Experimentally, S (Fddd) has a band gap of 2.6 eV (300 K). HSE06 predicts that sulphur (S) (Pm3̄m) has a theoretical band gap of 0.00 eV.
HSE06 gives Sr2LaNbO6 (C2/m) a theoretical band gap of 4.72 eV.
HSE06+D3 predicts that C2H8ClN5O (P-1) (at 2 GPa) has a theoretical band gap of 5.75 eV.
HSE06+D3(BJ) gives MoSnS2Se2 (R3m) (at 3 GPa) (remark: doubtful) a theoretical band gap of 0.41 eV.
r2SCAN+rVV10 predicts that strontium bromide (SrBr₂) (R3̄m) has a theoretical band gap of 4.86 eV.
HISS predicts that As₂LaPd₂Sr (Imm2) has a theoretical band gap of 0.00 eV.
evGW0@r2SCAN gives Se₄TeZr (C2/m) (-1.5% equibiaxial strain in (100)) a theoretical band gap of 1.08 eV.
HSE06 gives CoNi₃Si₄V₄ (Pmm2) (under an applied pressure of 6 GPa) a theoretical band gap of 0.00 eV.
HSE06+D3(BJ) gives Nb₃S₈Ti (P3̄m1) (-3% equibiaxial strain in (0001)) a theoretical band gap of 0.00 eV.
GAM gives NbTaW₅ (Fmm2) a theoretical band gap of 0.00 eV.
HSE06 predicts that Ga₂GeMgO₆ (R3) (at the lattice parameters of MgGa₂SnO₆) has a theoretical band gap of 4.10 eV.
In the lab, CdCl2 (R-3m) shows a band gap of 6.4 eV (single crystal, near-normal-incidence reflectance). HSE06 predicts that CdCl2 (R-3m) has a theoretical band gap of 4.82 eV.
AM05 predicts that Co₂Ge₃RhSc₃ (Amm2) has a theoretical band gap of 0.00 eV.
HSE12s predicts that NbSe₃TeZr (Pm) (-1.5% equibiaxial strain in (001)) has a theoretical band gap of 0.00 eV.
HISS gives C6H4ClNO2 (P-1) (at 4.5 GPa) a theoretical band gap of 4.54 eV.
HSE06 predicts that O₅Ti₄ (I4/m) (+1% equibiaxial strain in (100)) has a theoretical band gap of 0.00 eV.
PBEsol predicts that Fe₃Ir₈ (C2/m) (strained +2.25% in shear between [001] and [010]) has a theoretical band gap of 0.00 eV.
GW (G0W0 from PBEsol) predicts that Mg₂PbTe₄Zn (Pm) (+1% [100] uniaxial strain) has a theoretical band gap of 1.18 eV.
HSE06 gives ordered Mg₀.₄Zn₀.₆S₀.₂Se₀.₈ (R3m) (-1.5% equibiaxial strain in (101̄0)) a theoretical band gap of 2.72 eV.
r²SCAN predicts that AsC₂Ti₃ (P6₃/mmc) has a theoretical band gap of 0.00 eV.
M06-SX predicts that BrCl₃Ta (C2/m) has a theoretical band gap of 2.43 eV.
r²SCAN predicts that C₄MoNb₂Ta (Cm) (strained +3.6% in shear between [100] and [010]) has a theoretical band gap of 0.00 eV.
BLYP gives F₆LiTiTl (P312) a theoretical band gap of 3.77 eV.
HSE12 predicts that KTlCl4 (I41/a) (+4.5% biaxial strain in the (100) plane) has a theoretical band gap of 4.22 eV.
Measurements on PbO2 (β, P42/mnm) find an optical gap of 1.7 eV. HSE12 predicts that fluorite-type lead(IV) oxide has a theoretical band gap of 0.00 eV.
r2SCAN+D3(BJ) gives C₇F₅N (Pc) a theoretical band gap of 3.94 eV.
mBJ predicts that PtS₆Zr₂ (P3̄1m) has a theoretical band gap of 1.85 eV.
SCAN gives GaLi₂Se₄Tl (I4̄2m) (strained +1.5% in shear between [001] and [110]) a theoretical band gap of 0.97 eV.
HSE06 predicts that N₃NbSr₃ (Cmcm) (at the lattice parameters of Ca₃NbN₃) has a theoretical band gap of 1.38 eV.
PBEsol+SOC gives CaGe₄LaMn₄ (P4/mmm) a theoretical band gap of 0.00 eV.
LDA gives As₂BiGa (R3m) a theoretical band gap of 0.00 eV.
HSE06 predicts that Rh₄Si₆Y (I4̄2m) has a theoretical band gap of 0.00 eV.